First-principles data

According to PBE0@PBE, a 2D form of GeSb2SeTe3 (uniaxial ε = +1% along the shortest lattice translation) (remark: doubtful) has an ionization potential (IP) of 6.41 eV.
At the r²SCAN+rVV10 level, GaBN2 [Pmm2] (at 4.5 GPa) shows a V/N of 10.2 Å³/atom.
According to DFT-PBEsol, AgCuSnSe3 [Cm] (uniaxial strain ε = -1.5% along [100]) has a strain energy per atom of 1.173 meV per atom and a longitudinal stress in uniaxial tension (+) or compression (−) of -0.940 GPa.
According to DFT-PBE, MgZnO2 [R3m] (-4.5% biaxial strain in the (0001) plane) has a static εr of 7.2.
In the lab, unstrained TiO2 (anatase, I41/amd) shows a band gap of 3.3 eV. According to DFT-r2SCAN, anatase titanium dioxide [I4_1/amd] (uniaxial strain ε = -0.5% along [110]) has a computed energy gap of 2.53 eV.
According to B3LYP, SnSi4Ge5 [I-4m2] (uniaxial strain ε = +2% along [001]) has a computed energy gap of 1.40 eV.
According to DFT (LDA), Zn2SSe [Cm] has an E_form of -0.80 eV/atom.
At the DFT (LDA) level, Ru2TiAl3 [Pmmm] shows an E_form of -0.52 eV/atom.
According to DFT (LDA), AgCrF3 [I4/mcm] (spins alternating (101) planes) has a V/N of 12.3 Å³/atom.
When InP (sphalerite, F-43m) is measured, the band gap is 1.35 eV (at Γ). At the HSE06+D3(BJ) level, rock-salt InP [Fm-3m] shows a computed energy gap of 0.00 eV.
In the lab, unstrained CdCr2S4 (normal cubic spinel, Fd-3m) shows an ordered moment of 3 μB (single crystal, for Cr, 2 K, SQUID magnetometry). At the DFT-r2SCAN level, spinel cadmium chromium sulfide [Fd-3m] ((001)-plane biaxial strain: +0.5%) shows a maximum local spin moment of 2.808 μB, a strain energy per atom of 0.306 meV per atom and an average of the two in-plane principal stresses (tension taken as positive) of 0.501 GPa.
At the DFT-PBE level, YAl4BN6 [P3m1] (at 12 GPa) shows a hole conductivity effective mass (directional harmonic mean) of 1.019 m_e.
According to DFT-PBE, VW4Si10 [I4/mmm] ((100)-plane biaxial strain: -1%) has a c-axis length of 38.90 Å, a density of 8.857 g/cm^3, an average nearest-neighbour interatomic distance of 2.566 Å, a minimum first-shell coordination distance d_min of Si of 2.462 Å, a longest Si bond length in the first coordination shell of 2.640 Å and a strain along the (100) plane normal of 0.701 %.
According to HSE06@PBE, Cs2PbSe3 [C2/m] (at 6 GPa) has a computed energy gap of 0.62 eV.
At the DFT-r2SCAN level, MgZnTe2 [R3m] shows an E_form of -0.79 eV/atom.
According to DFT-PBE, SnSi4C5 [P3m1] (applied [1-100]–[11-20] shear of +1.12%) has an average nearest-neighbour interatomic distance of 1.909 Å, a minimum first-shell coordination distance d_min of C of 1.850 Å and a longest C bond length in the first coordination shell of 2.066 Å.
In experiments on Sc2FeIr5B2 (P4/mbm), a = 9.373, c = 3.028 Å (Ti3Co5B2 type, 298 K). According to DFT-PBE, Sc2FeIr5B2 [P4/mbm] has an a-axis lattice constant of 9.369 Å and a c-axis length of 3.076 Å.
At the DFT-PBE level, RbFePBr [Cc] (remark: doubtful) shows a DOS near EF (about ±0.2 eV) of 0.697 states/eV per atom, an arithmetic mean of the Voigt and Reuss shear moduli of 7.59 GPa, an isotropic Young's modulus in the Voigt–Reuss–Hill (VRH) scheme of 19.88 GPa, an isotropic Poisson ratio (VRH) of 0.309, a longitudinal sound velocity vl (polycrystalline) of 2.774 km s⁻¹ and a speed of sound (shear waves, polycrystal) of 1.458 km s⁻¹.
At the DFT-r2SCAN level, MoOS [F-43m] shows a total magnetic moment per atom of 0.67 Bohr magnetons per atom.
At the DFT (LDA) level, Ga2AlBSb4 [Cm] shows a V/N of 25.1 Å³/atom.
At the DFT-r2SCAN level, VNiSi [F-43m] shows a DOS near EF (about ±0.2 eV) of 1.097 states/eV per atom, an average band velocity magnitude at EF of 1.551 10⁵ m/s, a degree of spin polarisation around EF of 95.02 % and a maximum local spin moment of 0.943 μB.
According to DFT (LDA), hexagonal GST124 (remark: doubtful: the gap is so narrow that the bands may be inverted) has a CBM effective mass of 0.11 m_e.
At the DFT-PBE level, HfZr2TaN4 [P3m1] (-1% biaxial strain in the (0001) plane) shows a DOS near EF (about ±0.4 eV) of 0.330 states/eV per atom, a strain energy per atom of 4.363 meV per atom and an average of the two in-plane principal stresses (tension taken as positive) of -5.948 GPa.
At the DFT-PBE level, HfZrCu2Si4 [P4mm] shows an a-axis lattice constant of 3.700 Å, a c-axis length of 9.036 Å, a density of 6.835 g/cm^3, an average nearest-neighbour interatomic distance of 2.552 Å, a minimum first-shell coordination distance d_min of Hf of 2.741 Å and a longest Hf bond length in the first coordination shell of 3.013 Å.
According to MACE-MPA-0+D3(BJ) (machine-learned potential), AgCuCl2 [P3m1] has a frequency of the lowest Γ-point optical mode (negative values denote imaginary frequencies) of 19.60 cm^-1.
At the DFT-PBEsol level, hexagonal Ni2In (at 2 GPa) (remark: doubtful) shows a DOS near EF (about ±0.2 eV) of 0.660 states/eV per atom.
According to DFT-PBE, Fe2PBr [R-3m] has a V/N of 15.4 Å³/atom.
At the DFT-PBE level, a 2D form of molybdenum ditelluride (MoTe2) (uniaxial strain of -0.75% in the sheet plane, transverse to the shortest primitive vector) shows an a-axis lattice constant of 3.468 Å, a b lattice parameter of 6.314 Å, an average nearest-neighbour interatomic distance of 2.742 Å, a separation of the outermost nuclei along the surface normal of 4.135 Å, a minimum first-shell coordination distance d_min of Mo of 2.701 Å and a longest Mo bond length in the first coordination shell of 2.875 Å.
According to DFT-PBE, In2GaAlSb4 [P3m1] ((11-20)-plane biaxial strain: -2.4%) has a DOS near EF (about ±0.2 eV) of 0.026 states/eV per atom, a strain energy per atom of 10.24 meV per atom and an average of the two in-plane principal stresses (tension taken as positive) of -2.061 GPa.
According to PET-OMAD-S (machine-learned potential), InGa2Al2Sb5 [Cm] ((010)-plane biaxial strain: +2.4%) has a V/N of 30.9 Å³/atom.
At the SevenNet-0 (machine-learned potential) level, Ge3Si5 [Amm2] ((100)-plane biaxial strain: +2%) (remark: without LO-TO splitting) shows a highest optical phonon frequency at Γ of 378 cm^-1.
According to DFT-PBE, B2 NbRu [Pm-3m] has a DOS near EF (about ±0.2 eV) of 1.635 states/eV per atom and an average band velocity magnitude at EF of 3.256 10⁵ m/s.